DFT results

L12 YPt3 [Pm-3m] | PBEsol | density of electronic states g(E) within roughly 0.2 eV on either side of the Fermi level 0.665 states/eV per atom | mean Fermi velocity ⟨vF⟩ 4.133 10⁵ m/s | isotropic shear modulus μ (Hill approximation) 86.54 GPa | modulus of elasticity (Hill average) 226.5 GPa | elastic stiffness constant C11 281.7 GPa | elastic stiffness constant C12 155.1 GPa
Ni4GeSi3 [Pm], biaxial ε∥ = +1.6%, (001) plane | PBEsol | density of electronic states g(E) within roughly 0.2 eV on either side of the Fermi level 0.281 states/eV per atom
zinc-blende CdSe | r2SCAN | Voigt-Reuss-Hill Poisson ratio ν_VRH 0.368 | aggregate compressional wave velocity VP 3.623 km/s | polycrystalline transverse sound velocity 1.657 km/s | Debye temperature (elastic) 181.1 K; vs lab value: CdSe (P63mc): Poisson's ratio 0.37, longitudinal speed of sound 3.86 km/s (single crystal, 300 K, piezoelectrically active mode), transverse speed of sound 1.622 km/s (polycrystal, 295 K, ultrasonic pulse-echo), Debye temperature 180 K
Hf3TiAl2C2 (hafnium titanium aluminum carbide) [P3m1], biaxial ε∥ = +1.5%, (10-10) plane | PBEsol | computed band-gap energy 0.00 eV
Ir2PtNiSi4 (iridium platinum nickel silicide) [Pm], +4.5% strain along the [001] axis, no transverse cell relaxation | SevenNet-0 (machine-learned potential) | ΔE vs. the undeformed cell 20.24 meV atom⁻¹ | axial stress under uniaxial loading (tensile positive) 9.773 GPa
BaLaCo2O6 (barium lanthanum cobalt oxide) [P4/mmm], opposite spins on successive (001) layers | PBEsol (remark: doubtful) | net magnetic moment μ 0.00 μB per atom; vs lab value: Ba0.5La0.5CoO3 (P4/mmm): saturation moment per atom 0.3 μB (5 K, SQUID magnetometry)
CuTlSn2P4 (copper thallium tin phosphide) [I-4] | PET-MAD-S 1.6 (machine-learned potential) (remark: without LO-TO splitting) | highest Γ-point phonon frequency 336 cm⁻¹
BaAl4Si3 (barium aluminum silicide) [P4/mmm] | PET-MAD-S 1.6 (machine-learned potential) (remark: without LO-TO splitting) | highest Γ-point phonon frequency 379 cm⁻¹
VPtSSe3 [P3m1], biaxial ε∥ = -1.5%, (0001) plane | PBE+D3(BJ) | εzz (z normal to the (0001) plane) 1.661 %
1T-TiSe2 | optB88-vdW | elastic stiffness constant C13 14.39 GPa | elastic stiffness constant C33 36.47 GPa | elastic stiffness constant C44 12.56 GPa | Voigt-Reuss-Hill Poisson ratio ν_VRH 0.235; vs lab value: C33 39 GPa (trigonal, single crystal, inelastic neutron scattering), C44 14.3 GPa (trigonal, single crystal, inelastic neutron scattering)
Mg2NiZn7O10 (magnesium nickel zinc oxide) [Cm] | PBE+U | net magnetic moment μ 0.10 μB per atom
L10 NiFe [P4/mmm] | PBE | density of electronic states g(E) within roughly 0.2 eV on either side of the Fermi level 0.633 states/eV per atom | mean Fermi velocity ⟨vF⟩ 4.525 10⁵ m/s | spin polarisation of the electronic states near the Fermi level -46.90 % | largest local spin magnetic moment μ_spin 2.653 μ_B; vs lab value: Fe0.5Ni0.5 (alloy, Fm-3m): ordered moment 2.6 μB (for Fe, neutron diffraction and magnetometry)
Al5NP4 [Imm2], uniaxial [010] strain of -1.6% | PBE+D3 | directional harmonic mean hole mass ⟨1/mh*⟩⁻¹ 0.426 m_0 | ΔE vs. the undeformed cell 2.193 meV atom⁻¹ | axial stress under uniaxial loading (tensile positive) -2.432 GPa
Y2Ru3Fe3Si4 (yttrium ruthenium iron silicide) [P2/m] | PBEsol | density of electronic states g(E) within roughly 0.4 eV on either side of the Fermi level 0.807 states/eV per atom | spin polarisation of the electronic states near the Fermi level -35.57 % | largest local spin magnetic moment μ_spin 1.416 μ_B
Si2CGe [Cm] | LDA | density of electronic states g(E) within roughly 0.4 eV on either side of the Fermi level 0.176 states/eV per atom
Ir3Ni3Cd8 intermetallic [C2/m], biaxial ε∥ = +2.4%, (010) plane | PBE | unit cell dimension a 9.687 Å | lattice parameter b 4.226 Å | c 13.11 Å | density 10.78 g/cm3 | average distance from each atom to its closest neighbor 2.680 Å | shortest Ni–neighbor distance in the first coordination shell 2.516 Å